DFT results

| compound | symmetry | system | measured | theory | remark | result |
|---|---|---|---|---|---|---|
| Mg2 Pd3 Sb1 | - | (11-20)-cut slab, around 9 Å in thickness, indices relative to the ordered structure's axes, outermost Mg exchanged for Cd | - | DFT (PBEsol) | - | mean distance to the nearest neighbour 2.687 Å; height between the outermost atoms 7.058 Å; distance from a replaced site to the nearest atom of the rest of the film 2.750 Å |
| Na8Mo2N4SO3 | P1 | - | - | hybrid DFT (HSE06) | - | density 2.894 g/cm³; mean distance to the nearest neighbour 2.086 Å; lattice constant a 6.164 Å; lattice constant b 6.212 Å; lattice constant c 8.782 Å; mean distance from O to its nearest neighbour 1.864 Å |
| Cu1 Ga3 Pd4 Y2 | P-4m2 | neutral gallium-on-copper antisite defect (GaCu), pure-element reservoirs, 40-atom supercell | - | DFT (PBEsol) | - | formation energy -0.77 eV |
| Ba3 Ga2 Ge2 | Immm | lead-for-gallium substitution (PbGa), 1 out of 10 | - | hybrid DFT (HSE06) | - | density of states within about 0.4 eV of the Fermi level 0.306 states/eV per atom |
| Fe1 Na2 O4 Tl1 | P2/m | - | - | MVS | - | largest spin moment on one atom 4.134 μB |
| RuFe2Al3 | P4/mmm | (110) surface, 8.2 Å film | - | DFT (PBEsol) | - | work function 4.70 eV |
| Ca5 Li3 Pt3 Sr1 | Cm | - | - | DFT (r2SCAN) | - | density of states within about 0.4 eV of the Fermi level 0.522 states/eV per atom; energy of mixing from Sr2PtLi and Ca2PtLi in the R3m structure 0.848 meV/atom |
| (101) Fe4 Ru1 Zr5 surface | P4/mmm | film thickness 6.2 Å | - | DFT (r2SCAN) | - | work function 3.67 eV |
| ZrPt6Ag | P4/mmm | neutral Pt vacancy (next to 2 Ag, 8 Pt and 2 Zr), 32-atom cell | - | HISS | - | density of states within about 0.4 eV of the Fermi level 0.547 states/eV per atom |
| Sb2 Zn1 Zr6 | P31m | - | - | r2SCAN+SOC | - | density of states within about 0.4 eV of the Fermi level 0.665 states/eV per atom |
| Br1 I1 Nb1 Se2 | P-1 | two-dimensional structure, 2-layer | - | r2SCAN+rVV10 | - | calculated smallest direct gap 1.286 eV |
| Ga1 N7 Sc6 | I4/mmm | phosphorus-for-nitrogen substitution (PN) (site 3 of 4), doped with 14.3% phosphorus | - | DFT (PBEsol) | - | calculated gap between filled and empty levels 0.000 eV |
| Ga2 N8 Sn3 Zn3 | P-4 | - | - | DFT (r2SCAN) | - | formation energy -0.18 eV per atom |
| Cr2In4SeS7 | Cm | - | - | PET-OMat-S (machine-learned potential) | - | shear modulus (Hill average) 18.85 GPa; Young's modulus (Hill average) 50.61 GPa; highest zone-centre vibration of the computed cell 297.6 cm⁻¹; energy of mixing from CrIn2Se4 and CrIn2S4 in the Imma structure -0.508 meV/atom; Poisson's ratio (Hill average) 0.342; longitudinal speed of sound in a polycrystal 4.178 km/s |
| Ag1 I1 In2 Te3 | P1 | neutral tellurium-site vacancy (VTe) (next to 3 In), pure-element reservoirs, 28-atom supercell | - | hybrid DFT (HSE06) | doubtful: it includes the strain energy of another functional's geometry | formation energy 2.29 eV |
| Fe9Co2Pt | P4/mmm | neutral Pt-on-Fe antisite (next to 4 Co and 10 Fe), 24-atom cell, from the pure elements | - | DFT-LDA | doubtful: it includes the strain energy of another functional's geometry | formation energy -0.38 eV |
| 4H-BaRuO₃ | - | cesium-for-barium substitution (CsBa) (site 1 of 2), 1 out of 8 | - | BEEF-vdW | - | density of states within about 0.4 eV of the Fermi level 0.634 states/eV per atom |
| Al2 C4 Ta5 Ti1 | P-3m1 | neutral carbon-site vacancy (VC) (next to 3 Ta and 3 Ti), supercell size: 48 atoms | - | DFT (r2SCAN) | - | density of states within about 0.4 eV of the Fermi level 0.243 states/eV per atom |
| Pd2 Si2 Zr1 | I4/mmm | - | - | DFT (PBEsol) | - | density of states within about 0.4 eV of the Fermi level 0.516 states/eV per atom |
| WRhNi6 | I4/mmm | (100) surface, 9.1 Å film | - | HISS | doubtful | work function 4.39 eV |
| (10-11) Ag3 Cu2 surface | R-3m | film thickness 12.0 Å | - | vdW-DF3-opt1 | - | density of states within about 0.2 eV of the Fermi level 0.301 states/eV per atom |
| NbRhNi2 | Pmmn | (001) surface, 9.2 Å film | - | hybrid DFT (HSE06) | - | work function 4.64 eV |
| Co1 Ni4 Pd1 | Cmmm | - | - | DFT (PBEsol) | - | density of states within about 0.4 eV of the Fermi level 1.386 states/eV per atom; spin polarisation near the Fermi level -69.52 %; shear modulus (Hill average) 104.8 GPa; Young's modulus (Hill average) 272.0 GPa; largest spin moment on one atom 1.838 μB; Poisson's ratio (Hill average) 0.298 |
| Ag1 Al1 Se2 | R-3m | - | Ag1 Al1 Se2 (I-42d): band gap 2.55 eV | TM | - | calculated smallest direct gap 1.438 eV |